At the PBEsol level, molybdenum incorporated on the silicon sublattice (site 1 of 3) in 6H-SiC in P6$_{3}$mc (4.17% Mo) (remark: doubtful: the moment doesn't fit the electron count, so bands are partly filled on this k-mesh) shows a net spin magnetic moment per cell of 1.75 Bohr magnetons and a maximum spin magnetic moment on a single atom of 0.847 Bohr magnetons.

At the PBEsol level, Na2PdNiO4 in P2/m shows a bulk modulus K of 119 GPa.

At the HSE06 level, a (010)-oriented surface of PdRu$_{3}$Zr$_{2}$Si$_{3}$ in Amm2 (5.4 Å film) (remark: doubtful: it includes the strain energy of another functional's geometry) shows a surface formation energy of 2.53 J/m2.

At the r²SCAN level, La8IrRuZn6 in Cmmm shows a crystallographic density D$_{x}$ of 7.367 g/cm³, an average nearest-neighbor distance ⟨d$_{NN}$⟩ of 3.171 Å, a cell length a of 7.374 Å, a b of 14.90 Å, a unit-cell parameter c of 7.374 Å and a Ru–neighbour distance averaged over the 8 closest atoms of 3.159 Å.

At the rVV10 level, Pt10Se15STe4 in P1 shows a mean density of states in a window of roughly ±0.4 eV centred on E$_{F}$ of 0.336 states/eV per atom.

According to LDA, the (001) surface of BaSe3 in Cmcm (8.8 Å film) has a computed band gap of 0.61 eV. In the lab, bulk BaSe3 (P-421m) shows a band gap of 1.6 eV (powder, optical absorption edge).

According to BEEF-vdW, lead incorporated on the tin sublattice (4-fold site) in Sn$_{3}$GaRh$_{4}$La$_{2}$ in C222 (1 in 9) (remark: doubtful: it includes the strain energy of another functional's geometry) has a ΔE$_{sub}$ of 0.98 eV.

According to HISS, a slab model of the (100) surface of Zn$_{2}$LaMg$_{2}$ (about 9 Å thick (on the ordered crystal's own axes), with Sc for the outermost La) has a computed band gap of 0.00 eV.